PdAu2Bi3 [P63/mcm] | r2SCAN meta-GGA | ρ_calc 12.64 g cm⁻³ | E_compound − E_competing phases -16 meV per atom | E_coh per atom 3.08 eV/atom | density of states at the Fermi energy 0.40 per eV per atom
HoPaO₄ [P4/mmm, No. 123] | r2SCAN meta-GGA | formation energy from the elements -4.04 eV/atom
delafossite CuNbN₂ | HSE06 hybrid DFT | calculated bandgap energy 1.17 eV; vs experiment: optical gap = 1.3 eV (optical absorption onset)
Hf₅Ag₃B [P6₃/mcm, No. 193] | r²SCAN+rVV10 | formation energy from the elements -0.11 eV/atom
NaPdSe [Pbam, No. 55] | r2SCAN meta-GGA | net spin moment 0.00 μB/atom
Lu₆VSb₂ [P6̄, No. 174] | r2SCAN meta-GGA | maximum local magnetic moment 2.76 μ_B | magnetization 0.17 T | absolute value of the spin polarization at EF 39 % | energetic preference for ferromagnetism over the lowest-lying alternative ordering 20 meV per magnetic atom
TaMn₄Co₁₀Ge₅ [I4/m, No. 87] | r2SCAN meta-GGA | formation energy from the elements -0.28 eV/atom
CdCr₂Te₄ [Fd3̄m, No. 227] | r2SCAN meta-GGA | ρ_calc 6.07 g cm⁻³ | E_compound − E_competing phases -2 meV per atom | E_coh per atom 2.94 eV/atom
BaCaTe4 [P4/nbm] | DFT (PBE) | cell volume per atom 35.4 Å³ per atom
Hf₂I₃Br [P2₁/m, No. 11] | HSE06 hybrid DFT | calculated bandgap energy 0.89 eV
YbMg₂As₂ [P3̄m1, No. 164] | r2SCAN meta-GGA | net spin moment 0.00 μB/atom
Fe₆CN [P312, No. 149] | r2SCAN meta-GGA | ρ_calc 7.37 g cm⁻³ | E_compound − E_competing phases 117 meV per atom | E_coh per atom 4.99 eV/atom | density of states at the Fermi energy 0.41 per eV per atom
Na₇NbSiSe₈ [P4̄, No. 81] | r2SCAN meta-GGA | net spin moment 0.00 μB/atom
Ti3FeCo2 [P-3m1] | r2SCAN meta-GGA | bulk modulus K 153 GPa
LiRuF₄ [Cmmm, No. 65] | r²SCAN+rVV10 | maximum local magnetic moment 0.62 μ_B | magnetization 0.00 T | energetic preference for ferromagnetism over the lowest-lying alternative ordering -9 meV per magnetic atom
Ac2NiFeO6 [C2/m] | r²SCAN+U | ρ_calc 8.97 g cm⁻³ | E_compound − E_competing phases 5 meV per atom | density of states at the Fermi energy 0.11 per eV per atom